Simulation summary

[r2SCAN meta-GGA] GdPd6Pt2Bi (Amm2): cell volume per atom = 17 Å^3/atom
[r2SCAN meta-GGA] rhombohedral LaI (lanthanum monoiodide) (#166): cell volume per atom = 43 Å^3/atom; vs experiment: LaI (P63/mmc): volume 32.46 Å³/atom (diffraction)